| formula | space group | system | method | remark | result | experiment |
|---|---|---|---|---|---|---|
| strontium fluoride (SrF2) | Pnma | shear strain of +3.6% between the [001] and [010] directions | GGA-PBE | - | ⟨dNN⟩ 2.489 angstrom; shortest F–X distance (X in the first shell) 2.470 angstrom; distance from fluorine to the furthest atom in its first coordination sphere 2.650 angstrom | - |
| L12 LaSn3 | Pm-3m | - | r2SCAN+D3(BJ) | doubtful: the k-mesh, or the interpolation on it, may be too coarse | density of states N(E) averaged over approximately EF ± 0.2 eV 0.563 states/eV per atom; average vF 6.540 10⁵ m/s | - |
| ordered Ti0.75Zr0.25O2 | Pmm2 | - | HSEsol | - | calculated minimum direct band gap 4.554 eV | - |
| praseodymium cuprate (Pr2CuO4) | I4/mmm | - | GGA-PBEsol | - | length of lattice vector a 3.910 angstrom; lattice parameter c 11.71 angstrom; crystallographic density Dx 7.594 g/cm³; ⟨dNN⟩ 2.158 angstrom; shortest O–X distance (X in the first shell) 1.955 angstrom; distance from oxygen to the furthest atom in its first coordination sphere 2.310 angstrom | a = 3.961, c = 12.22 Å (298 K, powder XRD) |
| ScSbSeTe2 | P21/m | - | PET-OMAD-S+D3(BJ) (machine-learned potential) | - | ΔEf -0.78 eV atom⁻¹ | - |
| InGaAsSb | Pmm2 | -0.75% biaxial strain in the (001) plane | PET-OMAD-S (machine-learned potential) | - | wavenumber of the lowest-lying optical phonon at the Brillouin zone centre (negative if imaginary) 48.57 cm⁻¹ | - |
| Ag6O2ClBr | P4/mmm | - | SevenNet-0 (machine-learned potential) | without LO-TO splitting | ω_max(Γ) 362 cm⁻¹ | - |
| ordered CuI0.25Cl0.75 | P-43m | (111) in-plane biaxial strain of -2% | GLLB-SC | - | hole conductivity effective mass (directional harmonic mean) 0.746 mₑ | - |
| Ni3SO6 | R3 | ferromagnetic configuration | PBEsol+U | - | maximum site-projected spin moment 1.792 μB | - |
| Co5Pd | R32 | - | DFT-LDA | - | calculated E_gap 0.00 eV | - |
| AgCuCoSn | F-43m | at 10 GPa | GGA-PBEsol | - | density of states N(E) averaged over approximately EF ± 0.2 eV 0.684 states/eV per atom; average vF 4.850 10⁵ m/s; spin polarisation of the electronic states near the Fermi level -13.89 % | - |
| InGaAl2O6 | R3 | - | GGA-PBEsol | - | atomic volume 9.8 A^3/atom | - |